First-principles data

Task: estimate the GGA-PBEsol result for RhNi4Cu4 in I4/mmm, no. 139 (remark: without LO-TO splitting).
Answer: top zone-centre optical mode 262 cm⁻¹

Task: estimate the GGA-PBEsol result for a (11-20)-oriented surface of ZrNiSi in P63mc, no. 186 (film 8.0 angstroms in thickness).
Answer: nearest-neighbor distance averaged over all atoms 2.395 Å, slab thickness between the outermost nuclei 6.083 Å and minimum nearest-neighbour distance 2.334 Å

Task: estimate the HSE result for a (100)-oriented surface of AgCuTl2Cl6 in I4/mmm, no. 139 (film 6.9 angstroms in thickness) (remark: doubtful: this k-mesh is coarse for a metal).
Answer: E_vac − E_VBM 7.11 eV

Q: What does HSE12s give for V5S8 in C2/m, no. 12?
A: The maximum atom-resolved spin moment is 1.958 μB.
When it is measured, the ordered moment is 1.5 μB (for V, neutron diffraction).